## BiSb3Se3Te3 (space group R3m)
MACE-MPA-0+D3(BJ) (machine-learned potential) results
volume: 29.4 Å³ per atom

## Zn2SnGeO6 (space group R3)
LDA (VWN) results
calculated band gap: 1.15 eV

## alpha-Si<sub>3</sub>N<sub>4</sub>, +1.6% strain applied along the [0001] axis
r2SCAN+rVV10 results
calculated band gap: 5.45 eV
measured: unstrained Si3N4 (P31c): optical gap = 5.6 eV (powder, diffuse reflectance edge)

## Li3Al2 (space group R-3m)
optB88-vdW results
volume: 16.2 Å³ per atom

## Si<sub>2</sub>CGe (space group Pmn2<sub>1</sub>), (001)-plane biaxial strain: +0.75%
PBE results
density of states within about 0.2 eV of the Fermi level: 0.176 states/eV per atom

## Ga<sub>4</sub>TeSe<sub>2</sub>S (space group P3m1)
PBE+D3(BJ) results
formation energy: -0.51 eV per atom

## W3Mo2N5 (space group P-6m2), +1.6% uniaxial strain along [11-20]
PET-MAD-S 1.6 (machine-learned potential) results
volume: 10.2 Å³ per atom

## alpha-LiFePO<sub>4</sub>, +1.5% strain applied along the [100] axis
PET-OMat-S (machine-learned potential) results
remark: not the ground state
volume: 10.8 Å³ per atom
measured: unstrained LiFePO4 (Pnma): volume = 10.40 Å³/atom (293 K, diffraction)

## TaVS<sub>8</sub> (space group P422), in the TaNbS<sub>8</sub> lattice
HSE06 results
remark: doubtful
largest spin moment on one atom: 1.666 μB

## antiperovskite Cr<sub>3</sub>GaN (space group Pm-3m), -3.6% biaxial strain parallel to (001), zero out-of-plane strain
PBE results
lowest optical phonon at the zone centre (negative if imaginary): 106.6 cm⁻¹

## Ga<sub>2</sub>AlBN<sub>4</sub> (space group Cm)
rVV10 results
lattice constant a: 14.57 Å
lattice constant b: 2.977 Å
lattice constant c: 5.246 Å
density: 3.646 g/cm³
mean distance to the nearest neighbour: 1.690 Å
β of the conventional cell: 111.0 °

## PbSnO<sub>3</sub> (space group Amm2)
r2SCAN results
density: 8.981 g/cm³
mean distance to the nearest neighbour: 2.109 Å
lattice constant a: 4.085 Å
lattice constant b: 5.794 Å
lattice constant c: 5.842 Å
mean distance from the Sn site to its 6 nearest neighbours: 2.061 Å
measured: PbSnO3 (phase not stated): density = 8.1 g/cm³